r²SCAN+D3(BJ) gives lead on the bismuth site (Pb(Bi)) in demicheleite-(Br) (BiBrS) (1/8 substitution) a lattice constant a of 8.296 Å, a lattice constant b of 4.074 Å, a lattice constant c of 9.712 Å, a mean distance from the doped site to its 5 nearest neighbours of 2.887 Å and a change in volume per atom of -0.382 %.
PBE+D3 gives the (10-11) surface of Al2Si2Sr (space group P-3m1) (9.8-Å-thick slab) a work function of 4.25 eV.
PW91 gives CoGeNiSi (space group P21) a density of states within about 0.2 eV of the Fermi level of 0.444 states/eV per atom.
DFT (PBE) predicts that BaSr2Ti2SnO9 (space group P3m1) has a density of 5.700 g/cm³, a mean distance to the nearest neighbour of 2.146 Å, a lattice constant a of 5.686 Å, a lattice constant c of 6.981 Å, a mean distance from Ti to its 6 nearest neighbours of 1.982 Å and a mean distance from Sn to its 6 nearest neighbours of 2.072 Å.
revTPSS gives a neutral vacancy on the titanium sublattice (V(Ti)) in cubic CTi2 (C-rich environment, 24 atoms per supercell) (remark: doubtful: it includes the strain energy of another functional's geometry) a formation energy of 4.18 eV.
WC predicts that a (0001) film of BiRb3 (approximately 12 Å thick, with Na on the outermost Rb sites) has an ionization potential of 3.07 eV.
DFT-LDA predicts that Sr2TiSnO6 (space group P4/mmm) (remark: doubtful: it includes the strain energy of another functional's geometry) has a formation energy of -3.04 eV/atom.
PBEsol+SOC predicts that the (110) surface of MoNW (space group I41md) (7.5-Å-thick slab) has a work function of 4.34 eV.
PBE+D3(BJ) gives a sheet of Mo2S6W (space group Cm) (2-layer) (remark: doubtful) an electron affinity of 4.14 eV.
PET-OMat-S (machine-learned potential) predicts that Ge3C (space group P3m1) (remark: without LO-TO splitting) has a highest zone-center phonon of 572 cm-1.
PBE+D3(BJ) predicts that PtS4Se2Sn2 (space group C2/m) has a formation energy of -0.49 eV/atom.
DFT (PBEsol) gives Cd substituting for Pd (next to 2 Pd, 8 Si and 4 Ti) in TiMoPd2Si4 (space group P4/mmm) (1 in 8) a lattice constant a of 4.124 Å, a lattice constant c of 6.590 Å, a mean distance from the doped site to its 14 nearest neighbours of 2.883 Å and a change in volume per atom of 1.554 %.
DFT (PBE) predicts that the (001) surface of MgTa2O6 (space group P42/mnm) (13.9 Å film) has an electron affinity of 4.72 eV.
DFT (PBEsol) predicts that C7Nb4PTa4 (space group Imm2) has a volume of 11.9 Å³/atom.
DFT (PBE) gives the (11-20) surface of Y2O2Se (space group P-3m1) (3.8 Å film) an electron affinity of 2.59 eV.
DFT (PBEsol) gives ordered CuBr0.25Cl0.75 (space group P-43m) a density of 4.729 g/cm³, a mean distance to the nearest neighbour of 2.309 Å, a lattice constant a of 5.368 Å, a mean distance from Cl to its 4 nearest neighbours of 2.292 Å and a mean distance from Br to its 4 nearest neighbours of 2.428 Å.
DFT (PBEsol) predicts that the (010) surface of TaNbAsP (space group Imm2) (3.4 Å film) has a surface energy of 2.12 J/m2.
PBE+D3 predicts that gallium on the germanium site (Ga(Ge)) in phenacite-type Ge3N4 (1/12 substitution) (remark: doubtful: the moment doesn't fit the electron count, so bands are partly filled on this k-mesh) has a net spin moment of the cell of 0.853 μB and a largest spin moment on one atom of 0.093 μB.
DFT (PBEsol) predicts that orthorhombic IrSi has a lattice constant a of 5.532 Å, a lattice constant b of 3.244 Å, a lattice constant c of 6.263 Å, a density of 13.02 g/cm³, a mean distance to the nearest neighbour of 2.413 Å and a shortest distance between two atoms of 2.413 Å. In the lab, IrSi (Pnma) shows a = 5.558, b = 3.211, c = 6.273 Å (diffraction, on the paper's own axes) and a density of 13.067 g/cm³ (MnP type, X-ray density).
DFT (PBEsol) gives a neutral vacancy on the silicon sublattice (V(Si)) in CSiTi2 (space group Pmm2) (32-atom supercell, +0.8% in-plane biaxial strain, (001)-oriented in the ordered crystal's frame) a density of states within about 0.4 eV of the Fermi level of 0.702 states/eV per atom.
r²SCAN+SOC gives a (100) film of ThCu2Ge2 (about 8 Å thick (on the ordered crystal's own axes)) a density of states within about 0.2 eV of the Fermi level of 0.466 states/eV per atom.
DFT (PBE) predicts that the (0001) surface of low quartz (O2Si) (5.5-Å-thick slab) has a mean distance to the nearest neighbour of 1.582 Å, a distance between the film's outermost nuclei of 4.658 Å and a shortest distance between two atoms of 1.527 Å.
r2SCAN meta-GGA gives Al13Os4 (space group C2/m) a lattice constant a of 17.57 Å, a lattice constant b of 4.211 Å, a lattice constant c of 7.793 Å and a β of the conventional cell of 116.0 °.
SevenNet-0 (machine-learned potential) gives CdSnTe4Tl2 (space group I-42m) a volume of 34.7 Å³/atom. As measured, it has a volume of 32.02 Å³/atom (175 K, diffraction).